Calculated properties

N5Sc4Y (C2/m, No. 12), V_{Y}^{×}, 50 atoms/cell by DFT (r2SCAN) -> calculated widest band gap in the vicinity of the Fermi level 0.801 eV, calculated gap between the highest occupied and lowest unoccupied levels 0.000 eV
Cd3SeTe2 (I-4m2, No. 119), (100) surface plane, 4.5 Å thick by DFT (PBEsol) -> average distance from each atom to its closest neighbor 2.654 Å, geometric slab thickness excluding atomic radii 2.890 Å, minimum atomic pair distance r_min 2.554 Å
HfZrC2 (P4/nmm), (100) surface, 6.6 Å film by DFT (PBE) (remark: doubtful: it includes the strain energy of another functional's geometry) -> surface energy 3.36 J m-2
ordered Si0.5Ge0.5 (Pm, No. 6), Al_{Si} (next to 4 Ge), on 1 of 16 sublattice sites by GFN1-xTB (tight binding) -> calculated gap between the highest occupied and lowest unoccupied levels 0.000 eV
stishovite (O2Si) (P42/mnm, No. 136), (100) surface plane, 10.5 Å thick by DFT (PBEsol) -> calculated bandgap energy 4.64 eV [observed: bulk O2Si (P42/mnm): optical gap = 8.75 eV (single crystal, 290 K, optical absorption threshold)]
N2NbTi (P-6m2, No. 187), (11-20) surface plane, 8.7 Å thick by DFT (r2SCAN) -> electron work function 4.02 eV
BrO2PbSb (I4mm, No. 107), (100) surface plane, 3.9 Å thick by HSE06@PBE -> calculated lowest direct bandgap 3.550 eV [observed: bulk BrO2PbSb (alloy, I4/mmm): band gap = 2.67 eV (UV/Vis diffuse reflectance)]
ZnCuAl4O8 (F-43m) by DFT (PBEsol) -> average volume per atom 9.5 A^3/atom
Sb2Se2Te (R3m, No. 160), two-dimensional crystal, thickness of 3 layers by r2SCAN+rVV10 (remark: doubtful) -> EA 5.52 eV
O2Zr (Pnma, No. 62), (010) surface plane, 6.8 Å thick by AM05 -> EA 2.06 eV [observed: O2Zr (phase not stated): electron affinity = 2.07 eV]
2H-GaSb, (10-10) surface plane, 14.9 Å thick by PW91 -> EA 4.03 eV [observed: GaSb (zinc blende, F-43m): electron affinity = 4.06 eV]
CrGe2Te6W (R3, No. 146) by vdW-DF-cx -> density of states within about 0.2 eV of the Fermi energy 0.752 states/eV per atom, spin polarisation in the vicinity of the Fermi level 4.16 %, maximum atom-resolved spin moment 3.250 Bohr magnetons
In4Li5 (P-3m1, No. 164), (11-20) surface plane, 7.1 Å thick by DFT (PBEsol) -> electron work function 3.96 eV
L10 FePt (P4/mmm, No. 123), (110) surface plane, 7.6 Å thick by DFT (PBEsol) -> electron work function 5.07 eV
CaGa2Sb2 (R-3m), (11-20) surface, 8.7 Å film by DFT-LDA -> ionisation energy 4.10 eV
TiW (Cmmm, No. 65), (010) surface plane, 6.8 Å thick by DFT (PBE) -> average distance from each atom to its closest neighbor 2.700 Å, geometric slab thickness excluding atomic radii 4.606 Å, minimum atomic pair distance r_min 2.654 Å
BiSb3SeTe5 (Cm, No. 8), two-dimensional crystal, thickness of 2 layers by PET-OMat-S+D3(BJ) (machine-learned potential) -> cleaving energy 0.40 J m-2
Cs2HI (P4/mbm) by BLYP -> average electron effective mass 0.48 m0
F2SeZr (P4/mmm, No. 123), Sb_{Zr}, on 1 of 8 sublattice sites by DFT (PBE) -> unit cell dimension a 4.238 Å, lattice parameter c 5.206 Å, average distance from the dopant site to its 4 nearest neighbors 2.266 Å, lattice volume change on a per-atom basis 2.741 %
ordered In0.5Ga0.5P (P3m1, No. 156), (11-20) surface plane, 4.0 Å thick by r2SCAN+D3(BJ) -> surface energy 0.68 J m-2
3R-MoSe2, two-dimensional crystal, thickness of 2 layers by rVV10 (remark: doubtful) -> ionisation energy 5.15 eV
In5Al3P4As4 (P1), Cd substituting for In (site 2 of 5), 1 in 10 by DFT (PBEsol) -> substitution energy 0.74 eV
columbite-type O2Sn, (100) surface plane, 9.6 Å thick by DFT (PBE) -> average distance from each atom to its closest neighbor 2.039 Å, geometric slab thickness excluding atomic radii 9.393 Å, minimum atomic pair distance r_min 1.984 Å
MgO3Sn2 (Cmc21, No. 36) by PBE+D3(BJ) -> average volume per atom 16.9 A^3/atom